crystal  space group  case  functional  remark  result  lab value
polar Pca2₁ phase of Hf$_{0.5}$Zr$_{0.5}$O$_{2}$ with 12.5 cat.% Ce  -  (111) film, 0% biaxial strain, one Hf$_{14}$Zr$_{14}$Ce$_{4}$O$_{64}$ SQS  r2SCAN  not checked against measurements  lattice parameter a 5.300 Å; unit-cell parameter b 5.110 Å; cell length c 5.143 Å  -
Ruddlesden-Popper Sr5Ti4O13  -  (001) film at -3% biaxial strain, space group Ccce, the ideal Ruddlesden-Popper cell's axes a ≤ b  LDA  not checked against measurements  lattice parameter a 3.732 Å; b lattice parameter 3.732 Å; unit-cell dimension c 36.473 Å; volume per f.u. 254.05 Å³; mean bridging-anion bond angle between neighbouring octahedra 166.8 degrees  -
strontium- and tin-codoped wurtzite GaN, with 4.17% and 4.17% of cation sites occupied, respectively  -  cell and ions relaxed to zero stress, single Ga$_{44}$Sr$_{2}$Sn$_{2}$N$_{48}$ SQS cell  r2SCAN+rVV10  not checked against measurements  lattice parameter a 3.222 Å; cell length c 5.232 Å  -
polar Pca2₁ phase of Hf$_{0.5}$Zr$_{0.5}$O$_{2}$ with 12.5 cat.% Gd and compensating vacancies on 3.12% of O sites  -  (111) film, -2% biaxial strain, one Hf$_{14}$Zr$_{14}$Gd$_{4}$O$_{62}$ SQS  r2SCAN+rVV10  not checked against measurements  lattice parameter a 5.221 Å; unit-cell parameter b 5.061 Å; cell length c 5.123 Å  -
calcium- and silicon-codoped wurtzite AlN, with 16.7% and 16.7% of cation sites occupied, respectively  -  (0001) film, -1% biaxial strain, one Al$_{32}$Ca$_{8}$Si$_{8}$N$_{48}$ SQS  r2SCAN+rVV10  not checked against measurements  lattice parameter a 3.149 Å; cell length c 5.112 Å  -
TiO$_{2}$:Al,H (rutile, 1 Al_Ti + 1 H_i in 8 f.u.)  -  +2% biaxially strained (110) film, most favorable arrangement found, P1 structure, a ≤ b in the ideal rutile setting  r2SCAN+rVV10  not checked against measurements  lattice parameter a 4.554 Å; b lattice parameter 4.641 Å; unit-cell dimension c 3.001 Å; volume per f.u. 31.72 Å³; largest departure of a unit-cell angle from 90° 1.0 degrees  -
zinc- and hafnium-codoped wurtzite AlN, with 8.33% and 8.33% of cation sites occupied, respectively  -  (0001) film, -1% biaxial strain, one Al$_{40}$Zn$_{4}$Hf$_{4}$N$_{48}$ SQS  r2SCAN  not checked against measurements  lattice parameter a 3.134 Å; cell length c 5.050 Å  -
Sr$_{2}$Pb$_{3}$  P4/mbm  -  r2SCAN  -  lattice parameter a 8.373 Å; cell length c 4.983 Å  a = 8.367, c = 4.883 Å
half-Heusler ZrNiBi  -  -  r2SCAN  -  lattice parameter a 6.241 Å  -
rs-ZnO with 50 cation% Mg  -  cell and ions relaxed to zero stress, single Zn$_{24}$Mg$_{24}$O$_{48}$ SQS cell  r2SCAN  not checked against measurements  lattice parameter a 4.237 Å  -
BaIrGe$_{3}$  I4mm  -  r2SCAN  -  lattice parameter a 4.562 Å; cell length c 10.237 Å  -
rutile TiO2 with 1 Al for Ti and 1 interstitial H in 8 formula units  -  lowest arrangement found, (110) film clamped to the lattice of MoO2, space group P1, the ideal rutile cell's axes a ≤ b  LDA  not checked against measurements  lattice parameter a 4.643 Å; b lattice parameter 4.766 Å; unit-cell dimension c 2.758 Å; volume per f.u. 30.49 Å³; largest departure of a unit-cell angle from 90° 2.0 degrees  -
Hf$_{0.5}$Zr$_{0.5}$O$_{2}$ in the polar orthorhombic Pca2_1 structure with Al replacing 12.5% and Ti replacing 6.25% of the cations, charge-balanced by vacancies on 3.12% of the O sites  -  cell and ions relaxed to zero stress, single Hf$_{13}$Zr$_{13}$Al$_{4}$Ti$_{2}$O$_{62}$ SQS cell  LDA  not checked against measurements; a more distorted form of the stress-free polar phase is lower  lattice parameter a 5.172 Å; unit-cell parameter b 4.935 Å; cell length c 5.003 Å  -
B2 ScPd  -  -  PBEsol  -  lattice parameter a 3.267 Å  a = 3.283 Å (experimental lattice constant quoted from earlier work)
zinc-blende-type Al$_{0.67}$Sc$_{0.33}$N alloyed with Gd at a cation fraction of 16.7%  -  cell and ions relaxed to zero stress, single Al$_{24}$Sc$_{16}$Gd$_{8}$N$_{48}$ SQS cell  LDA  not checked against measurements  lattice parameter a 4.640 Å  -
CaRh$_{2}$Ge$_{2}$  I4/mmm  -  PBEsol  -  lattice parameter a 4.1169 Å; cell length c 10.3493 Å  -
NbNiGe  Pnma  lattice constants ordered as b < a < c  r2SCAN  -  lattice parameter a 6.297 Å; b-axis lattice constant 3.754 Å; cell length c 7.175 Å  -
magnesium- and hafnium-codoped wurtzite GaN, with 16.7% and 16.7% of cation sites occupied, respectively  -  cell and ions relaxed to zero stress, single Ga$_{32}$Mg$_{8}$Hf$_{8}$N$_{48}$ SQS cell  r2SCAN+rVV10  not checked against measurements  lattice parameter a 3.278 Å; cell length c 5.208 Å  -
polar orthorhombic (Pca21) HfO2 with Y on 6.25% of the cation sites and compensating vacancies on 1.56% of the O sites  -  (111) film at -2% biaxial strain, one quasi-random Hf30Y2O63 cell  r2SCAN+rVV10  not checked against measurements  lattice parameter a 5.194 Å; unit-cell parameter b 5.000 Å; cell length c 5.051 Å  -
AlN in the flat-layer P6_3/mmc-type hexagonal structure (planarity imposed), 16.7% of cation sites occupied by Dy  -  cell and ions relaxed to zero stress, single Al$_{40}$Dy$_{8}$N$_{48}$ SQS cell  r2SCAN  not checked against measurements  lattice parameter a 3.413 Å; cell length c 4.369 Å  -
AlN, layered hexagonal, buckling suppressed by constraint, cation-site dopants Zn (8.33%) and Si (8.33%)  -  Al$_{40}$Zn$_{4}$Si$_{4}$N$_{48}$ SQS supercell, one configuration, coherent with wurtzite (0001) at +2% biaxial strain  PBEsol  not checked against measurements  lattice parameter a 3.171 Å; cell length c 4.355 Å  -
nonstoichiometric perovskite CaTiO$_{3}$ missing 1 Ca and 1 O per 8-formula-unit supercell  -  stress-free P1 cell, most stable ordering found, pseudocubic frame with a ≤ b ≤ c  PBEsol  not checked against measurements; functionals give different space groups  lattice parameter a 3.783 Å; b lattice parameter 3.816 Å; unit-cell dimension c 3.834 Å; volume per f.u. 55.34 Å³; mean bridging-anion bond angle between neighbouring octahedra 154.5 degrees; largest departure of a unit-cell angle from 90° 1.1 degrees  -
rock salt AlN with Mg on 16.7% of the cation sites and Zr on 16.7% of the cation sites  -  stress-free, one quasi-random Al32Mg8Zr8N48 cell  PBEsol  not checked against measurements  lattice parameter a 4.211 Å  -
LaIr$_{2}$Ge$_{2}$  P4/nmm  -  r2SCAN  -  lattice parameter a 4.291 Å; cell length c 10.158 Å  a = 4.273, c = 10.134 Å (CaBe2Ge2 type)
rock salt Ga0.75Sc0.25N with Gd on 2.08% of the cation sites  -  stress-free, one quasi-random Ga35Sc12GdN48 cell  LDA  not checked against measurements  lattice parameter a 4.274 Å  -
polar Pca2₁ phase of Hf$_{0.5}$Zr$_{0.5}$O$_{2}$ with 12.5 cat.% La and compensating vacancies on 3.12% of O sites  -  cell and ions relaxed to zero stress, single Hf$_{14}$Zr$_{14}$La$_{4}$O$_{62}$ SQS cell  PBEsol  not checked against measurements  lattice parameter a 5.279 Å; unit-cell parameter b 5.106 Å; cell length c 5.149 Å  -
Y$_{3}$Pt$_{2}$Ga$_{9}$  Immm  cell setting with a < b < c  r2SCAN  -  lattice parameter a 4.183 Å; b-axis lattice constant 9.992 Å; cell length c 12.246 Å  -
wurtzite Zn0.67Mg0.33O with Hf on 2.08% of the cation sites and compensating vacancies on 2.08% of the cation sites  -  stress-free, one quasi-random Zn30Mg16HfO48 cell  LDA  not checked against measurements  lattice parameter a 3.231 Å; cell length c 5.042 Å  -
Sb-doped wurtzite GaN with Sb on 16.7% of cation sites  -  cell and ions relaxed to zero stress, single Ga$_{40}$Sb$_{8}$N$_{48}$ SQS cell  PBEsol  not checked against measurements  lattice parameter a 3.260 Å; cell length c 5.274 Å  -
zinc blende GaN with Zn on 4.17% of the cation sites and Nb on 2.08% of the cation sites  -  stress-free, one quasi-random Ga45Zn2NbN48 cell  r2SCAN  not checked against measurements  lattice parameter a 4.512 Å  -
Ca$_{2}$MgPt$_{2}$  Immm  cell setting with a < b < c  r2SCAN  -  lattice parameter a 4.293 Å; b-axis lattice constant 5.839 Å; cell length c 8.765 Å  -
B-doped wurtzite Al$_{0.75}$Sc$_{0.25}$N with B on 8.33% of cation sites  -  (0001) film, -2% biaxial strain, one Al$_{32}$Sc$_{12}$B$_{4}$N$_{48}$ SQS  PBEsol  not checked against measurements  lattice parameter a 3.147 Å; cell length c 5.050 Å  -